Simulation summary

crystal, symmetry, system, functional, atomic volume [Å^3/atom], observed
hexagonal close-packed Lu, -, -, SevenNet-0 (machine-learned potential), 29.5, volume = 29.69 Å³/atom (diffraction)
trigonal CaGaGeH, #156, -, DFT-PBE, 17.9, volume = 17.90 Å³/atom (diffraction)
YSc2N3, P-3m1, +1% uniaxial strain along [0001], DFT-r2SCAN, 12.5, -
cubic K₂PtBr₆, -, -1.5% biaxial strain in the (001) plane, SevenNet-l3i5 (machine-learned potential), 32.1, unstrained K2PtBr6 (Fm-3m): volume = 30.80 Å³/atom (diffraction)
HfTaAlC, P-3m1, -, PET-MAD-S 1.6 (machine-learned potential), 15.3, -
rhombohedral ordered CoGa₀.₆Al₀.₄, #166, -, DFT-PBE, 11.8, -
triclinic Si₂GeN₄, #1, +0.5% uniaxial strain along [010], DFT-r2SCAN, 11.1, -
orthorhombic Ba₃Al₂Si₂ (barium aluminum silicide), #71, -0.5% biaxial strain in the (001) plane, DFT-r2SCAN, 31.3, unstrained Ba3Al2Si2 (Immm): volume = 29.86 Å³/atom (diffraction)
Sn2SiGeO8, P1, +1.6% biaxial strain in the (010) plane, DFT-PBEsol, 18.5, -
MoSiC2, P3m1, +3% biaxial strain in the (10-10) plane, DFT-r2SCAN, 12.1, -
orthorhombic Ta₂O₅ (tantalum oxide), #65, +1% biaxial strain in the (100) plane, DFT-PBEsol, 14.0, unstrained Ta2O5 (Pmmm): volume = 12.73 Å³/atom (diffraction)
B2 RhAl, Pm-3m, -, MACE-MPA-0 (machine-learned potential), 13.5, -